Simulation summary

r2SCAN+U predicts that VMg8O9 (space group P-3m1, no. 164) has a bulk modulus of 169 GPa.

r²SCAN gives Ti3Si (space group P42/n, no. 86) a bulk modulus of 133 GPa.

r²SCAN predicts that Si4C3NF (space group Pnma, no. 62) has a bulk modulus of 79 GPa.

r2SCAN+U gives TiBeLiF7 (space group R3, no. 146) a bulk modulus of 15 GPa.

r2SCAN+U predicts that CuFeSc2O5 (space group Pmma) has a bulk modulus of 146 GPa.

r2SCAN+rVV10 gives BiIn2BaSb (space group P2/m, no. 10) a bulk modulus of 36 GPa.

r²SCAN predicts that SnRhIn6Cu8O16 (space group P1, no. 1) has a bulk modulus of 133 GPa.

r²SCAN predicts that BeCN2 (space group P63cm) has a bulk modulus of 201 GPa.

r2SCAN+U gives GaFeNiO4 (space group Imma, no. 74) a bulk modulus of 204 GPa.

r2SCAN+rVV10 gives SbAsTe2Se (space group C2/m) a bulk modulus of 27 GPa.

r²SCAN gives LaLiGe (space group P63mc, no. 186) a bulk modulus of 55 GPa.

r2SCAN+rVV10 gives 2H-silicon carbide a bulk modulus of 230 GPa. In the lab, SiC (zinc blende (3C, beta), F-43m) shows a bulk modulus of 225 GPa (quoted earlier experiment).